DFT results

PET-OMAD-S+D3(BJ) (machine-learned potential) run on ZnCd3Te4 (R3m) finished: energy of formation = -0.27 eV/atom
HSE06 run on Cu2BeBrCl3 (Cm, monoclinic), ε_biax = -2.4% in the (010) plane, all other strains zero finished: calculated band gap = 3.94 eV
HSE06 run on PdMoV2 (P4/mmm, tetragonal) (remark: without LO-TO splitting) finished: top optical phonon = 290 cm-1
LMBJ run on Li3TaO4 (C2/m), +1% biaxial strain in the (001) plane finished: calculated smallest direct gap = 4.350 eV; vs observed: unstrained Li3TaO4 (alloy, Fm-3m): smallest direct gap = 4.95 eV (diffuse reflectance)
MACE-MPA-0 (machine-learned potential) run on EuSb2O4I (P4/mmm, tetragonal) finished: lowest optical phonon at the zone centre (negative if imaginary) = 49.16 cm⁻¹
r2SCAN run on LaPO4 (lanthanum(III) phosphate) (I4_1/a, tetragonal) finished: energy of formation = -3.24 eV/atom; vs observed: LaPO4 (P21/c): formation enthalpy = -1994 kJ/mol (powder, 298 K, oxide melt solution calorimetry)
PET-OMat-S (machine-learned potential) run on WV2C2Si (P63/mmc) finished: lowest optical phonon at the zone centre (negative if imaginary) = 59.19 cm⁻¹
WC run on SnPbIn2Rb2 (P4mm, tetragonal) (remark: doubtful: it includes the strain energy of another functional's geometry) finished: energy of formation = -0.22 eV/atom
r2SCAN run on ordered Cs0.25Rb0.5K0.25H (P4/mmm, tetragonal), ε_biax = -4.5% in the (001) plane, all other strains zero (remark: without LO-TO splitting) finished: top optical phonon = 761 cm-1
HSE06 run on MgMoO4 (C2/c) finished: energy of formation = -2.21 eV/atom; vs observed: MgMoO4 (C2/m): formation enthalpy = -329.9 kcal/mol (298 K)
LDA run on Cd3In2GaP3Se3 (Cm) finished: mean electron mass = 0.03 m_e
PET-MAD-S 1.6 (machine-learned potential) run on CuTe2S (Cm) finished: energy of formation = -0.01 eV/atom
vdW-DF3-opt1 run on CaLaCoCu (Amm2) finished: volume = 21.6 Å³/atom
r2SCAN run on GaIn2P3 (P3m1, trigonal) finished: volume = 23.9 Å³/atom
PBEsol run on YSc3Cu4 (P4/mmm), on the lattice of YSc3Pd4 finished: density of states within about 0.2 eV of the Fermi level = 0.651 states/eV per atom
HSE06 run on AlMo2 (I4/mcm, tetragonal) finished: energy of formation = 0.09 eV/atom